1. Ca2YTe3 [P-3m1]: DFT-PBEsol theoretical band gap 0.00 eV
2. Nb2Ag [I4/mmm]: AM05 theoretical band gap 0.00 eV
3. C6H11NO5 [P1], +1.5% uniaxial strain along [010]: DD-r2SCANH theoretical band gap 9.23 eV
4. Na2OsCl6 [R-3], -1.5% biaxial strain in the (0001) plane, other dimensions held: DFT-HSE06 (remark: doubtful) theoretical band gap 1.47 eV
5. HfGeSi2O8 [P3]: DFT-PBEsol theoretical band gap 4.56 eV
6. chalcopyrite AgAlTe2: DFT-HSE06 theoretical band gap 2.07 eV; vs observed: band gap = 2.35 eV
7. TiPdGe [P-62m], +1.6% uniaxial strain along [0001]: DFT-r2SCAN theoretical band gap 0.00 eV
8. ordered Ga0.75Al0.25P0.25As0.75 [Pmm2], +3% uniaxial strain along [100], other dimensions held: DFT-PBEsol theoretical band gap 0.74 eV